Simulation summary

Cu2CdSiS4 (Pmn21) / r²SCAN / formation energy from the elements -0.65 eV/atom
beta-silver orthomolybdate / r²SCANh / calculated smallest direct band-gap energy Eg,dir 3.33 eV [measured: optical gap = 3.38 eV (the highest of five samples, the lowest being 3.30 eV, at an unstated temperature, by diffuse reflectance, on a powder)]